First-principles data

At the MEAM (force field) level, bcc Al shows a volume of 17 Å³/atom. When Al (Fm-3m) is measured, the volume is 16.60 Å³/atom (diffraction).

At the DFT (r2SCAN) level, Ru6Cd5P (space group No. 71) (at 20 GPa) shows a longest Cd–neighbour distance in the first coordination sphere of 3.235 angstrom and a volume change of -10.04 %.

According to hybrid DFT (HSE06), CaPd6Bi (space group Amm2) has a density of states within about 0.4 eV of the Fermi energy of 0.256 states/eV per atom.

According to r2SCAN+D3(BJ), Zr2TiPtSe8 (space group P2/m) (remark: doubtful: the gap is so narrow that the bands may be crossed or inverted) has a calculated band gap Eg of 0.0 eV.

At the hybrid DFT (HSE06) level, Cs2NaYbCl6 (space group No. 225) shows a volume of 31 Å³/atom.

At the PBEsol+DMFT level, C14H24N2NiO15P4 (space group C2/c) shows a maximum long-time d-shell magnetic moment in the paramagnetic phase of 1.844 μB and a largest instantaneous d-shell magnetic moment of 1.889 μB.

At the DFT-PBEsol level, α-TiCr2 shows a density of states within about 0.2 eV of the Fermi energy of 0.545 states/eV per atom.

According to N12, CsVCl3 (space group No. 194) ((0001) biaxial strain, ε∥ = +1.5%, ε⊥ = 0) (remark: doubtful: the run may have ended in a false, metastable or unconverged electronic or spin state) has a max. atomic spin moment ms of 1.949 μB, a strain energy Es of 0.456 meV atom⁻¹ and an average in-plane normal stress (+ tensile, − compressive) of 0.399 GPa. When unstrained CsVCl3 (CsNiCl3 type, P63/mmc) is measured, the ordered moment is 1.9 μB (single crystal, for V, extrapolated to 0 K).